Relaxed structures from a DFT study of interstitial Si in ZnS (F-43m)

They can include metastable forms and reference structures, such as a clean host or a free molecule. Learned potentials proposed many of the starting structures, and made any amorphous part.

A periodic cell (S27SiZn27, charge -1, atomic moments summing to 0.5 μB), relaxed in r2SCAN with forces of up to 0.16 eV/Å left:
55
Lattice="-8.0852 0 8.0852 0 8.0852 8.0852 -8.0852 8.0852 0" pbc="T T T"
Zn -5.435 5.389 0.046
Zn -2.792 5.401 2.746
Zn -8.38 10.766 2.982
S -6.757 6.737 4.033
S -4.054 3.959 4.057
S -9.597 9.231 4.202
Zn -5.339 5.463 5.258
Zn -10.847 10.702 5.45
Zn -8.122 7.941 5.476
Zn -5.439 10.723 5.466
Zn -8.131 13.471 5.484
S -6.684 4.088 6.448
S -4.006 6.715 6.71
S -9.449 12.034 6.746
S -9.437 6.56 6.82
S -12.155 9.284 6.759
S -6.76 9.313 6.785
Zn -5.066 2.978 7.757
Zn -10.663 13.525 8.036
Zn -10.77 7.963 8.128
Zn -5.42 7.951 8.111
Zn -8.089 10.709 8.105
Zn -2.772 10.727 8.143
Zn -8.046 5.084 8.154
S -6.67 3.214 9.326
S -6.753 6.587 9.442
S -9.415 9.321 9.447
S -11.854 12.158 9.387
S -9.438 14.803 9.448
S -12.181 6.723 9.495
S -4.096 9.312 9.453
S -6.763 12.067 9.458
S -9.643 3.992 9.553
Si -15.067 9.245 9.686
Zn -13.567 13.152 10.719
Zn -8.078 7.951 10.772
Zn -10.716 10.729 10.779
Zn -5.41 10.712 10.785
Zn -8.097 13.466 10.791
Zn -10.872 16.024 10.812
Zn -13.439 8.184 10.854
S -6.752 9.322 12.108
S -9.434 12.103 12.136
S -12.222 14.646 12.121
S -9.464 6.687 12.169
S -12.085 9.472 12.195
S -14.939 12.063 12.326
Zn -8.078 10.728 13.418
Zn -10.76 8.113 13.485
Zn -10.829 13.41 13.507
Zn -13.527 16.039 13.461
S -9.478 9.477 14.808
S -12.189 12.078 14.887
S -14.889 14.8 14.88
Zn -8.159 8.161 16.162
